| crystal | space group | case | functional | remark | result | experiment |
|---|---|---|---|---|---|---|
| orthorhombic Mg-Pd compound MgPd2 | No. 62 | - | r2SCAN+SOC | - | density of states within about 0.4 eV of the Fermi level 0.320 states/eV per atom | - |
| tetragonal Ta-W-Mo compound TaW5Mo2 | No. 139 | neutral antisite Mo on the W sublattice (Mo_W) (next to 8 W), supercell size: 32 atoms | r²SCAN | - | density of states within about 0.4 eV of the Fermi level 0.413 states/eV per atom | - |
| monoclinic Ga2Si2O7 | No. 12 | - | r2SCAN+D4 | - | theoretical smallest direct gap 4.618 eV | - |
| trigonal Zn6Te5S | No. 157 | - | GGA-PBEsol | - | energy of formation -0.45 eV/atom | - |
| KLiMnCl6 | P312 | - | r²SCAN | - | volume 26.2 Å³/atom | - |
| trigonal LaAuAs (lanthanum gold arsenide) | No. 156 | (11-20) slab, 4.4 Å slab | HSE | doubtful: it includes the strain energy of another functional's geometry | surface energy 0.89 J/m2 | - |
| monoclinic Mg-Zn-Al compound Mg3ZnAl(110) surface | No. 12 | 16.7 Å slab | GGA-PBEsol | - | work function 3.79 eV | - |
| CsTlCu2Cl4 | I222 | (100) surface, 14.7 Å film | GGA-PBEsol | - | surface energy 0.12 J/m2 | - |
| monoclinic In3Ga2P2As3(010) surface | No. 8 | 8.2 Å slab | HISS | - | theoretical band gap 2.01 eV | - |
| La2CoNiN | P4/mmm | neutral N vacancy, 30-atom cell | r²SCAN | - | density of states within about 0.4 eV of the Fermi level 0.652 states/eV per atom | - |
| tetragonal LaCu2O4 (lanthanum copper oxide) | No. 88 | neutral Cu monovacancy (V_Cu), supercell size: 28 atoms | PBEsol+DMFT | - | largest lasting moment of a d shell in the paramagnet 0.567 μB; largest instantaneous moment of a d shell 0.869 μB | - |
| tetragonal Hf2Si (hafnium silicide) | No. 140 | Ni incorporated on the Hf sublattice (Ni_Hf), 25% Ni-doped | r²SCAN | - | density of states within about 0.4 eV of the Fermi level 0.667 states/eV per atom | - |
| Mg-Zr-Ni compound MgZrNi2 | - | (110)-oriented slab, approximately 9 Å thick, with In on the outermost Mg sites | r²SCAN | - | work function 3.98 eV | - |
| orthorhombic IrBi3O7 (iridium bismuth oxide) | No. 63 | Se incorporated on the Bi sublattice (Se_Bi) (4-fold site), substituted fraction x = 1/12 | PET-MAD-S 1.6 (machine-learned potential) | doubtful: the cell's symmetry or starting geometry may have kept it from a lower structure | substitution energy 3.10 eV | - |
| monoclinic Ti-Al compound TiAl5(010) surface | No. 12 | 12.8 Å slab | GGA-PBEsol | - | surface energy 1.00 J/m2 | - |
| tetragonal InAl4N5 (indium aluminum nitride) | No. 82 | (100) slab, 3.5 Å slab | HSE | - | electron affinity 4.95 eV | - |
| hexagonal Nb-Ni compound NbNi3(0001) surface | No. 194 | 6.4 Å slab | HSE03 | - | work function 4.84 eV | - |
| K2AlGaSe4 | C2 | - | r²SCAN | - | energy of formation -1.21 eV/atom | - |
| orthorhombic Cu2GaAlO4 (copper gallium aluminum oxide) | No. 51 | - | M08-HX | - | theoretical widest gap near the Fermi level 6.598 eV; theoretical gap between filled and empty levels 6.598 eV | CuAl0.5Ga0.5O2 (alloy, R-3m): band gap 2.84 eV (optical absorption) |
| cubic W-Mn compound WMn2 | No. 227 | Cr incorporated on the Mn sublattice (Cr_Mn), substituted fraction x = 1/16 | optB86b-vdW | doubtful: it includes the strain energy of another functional's geometry | substitution energy 0.29 eV | - |
| monoclinic TaW2MoGe8 (tantalum tungsten molybdenum germanide) | No. 6 | neutral Ge monovacancy (V_Ge) (site 5 of 8), 24-atom cell, μ_i = μ_i(pure element) | GGA-PBEsol | - | defect formation energy 1.92 eV | - |
| RuPdPtO6 | P312 | - | optB88-vdW | - | net moment 0.21 μB/atom | - |
| cubic BaIrGe (barium iridium germanide) | No. 198 | Cs incorporated on the Ba sublattice (Cs_Ba), substituted fraction x = 1/8 | r²SCAN | - | density of states within about 0.4 eV of the Fermi level 0.565 states/eV per atom | - |
| tetragonal AgSn4Se5 (silver tin selenide) | No. 87 | (110) slab, 19.6 Å slab | HSE | - | density of states within about 0.2 eV of the Fermi level 0.265 states/eV per atom | - |